First-principles data

Task: estimate the HSE06 result for Cu₂ZnSiS₂Se₂ in No. 42 (-1% biaxial strain in the (001) plane).
Answer: V/N 19.7 A^3/atom

Task: estimate the SevenNet-l3i5+D3(BJ) (machine-learned potential) result for YCd2NbO6 in R3 (remark: without LO-TO splitting).
Answer: highest optical phonon frequency at Γ 724 cm-1

Q: What does r2SCAN give for ordered SrBr₁.₇₅Cl₀.₂₅ in No. 215?
A: The hole eff. mass (directional harmonic avg.) is 0.906 mₑ, the highest Γ-point phonon frequency of the simulation cell is 147.0 cm-1 and the ΔH_mix relative to SrCl₂ (Fm3̄m) and SrBr₂ (Fm3̄m) is 6.299 meV/atom.

Task: estimate the SCAN0 result for YScAlN₃ in No. 156 (+1.6% uniaxial strain along [1-100]).
Answer: theoretical minimum direct band gap 3.637 eV

Task: estimate the r²SCAN+SOC result for Y₂NS in No. 160.
Answer: V/N 17.9 A^3/atom

Task: estimate the SCAN result for Ba₂PdH₄ in No. 139.
Answer: V/N 17.6 A^3/atom

Q: What does r2SCAN give for CaLaNi₂Si₄ in No. 38 (+2% biaxial strain in the (100) plane)?
A: The softest optical mode frequency at q = 0 (negative if unstable) is 101.1 cm-1.

Task: estimate the PBEsol result for LaNi2P2 in I4/mmm (at 7.5 GPa).
Answer: V/N 14.2 A^3/atom
Experiment gives LaNi2P2 (I4/mmm) at ambient pressure a volume of 15.47 Å³/atom (diffraction).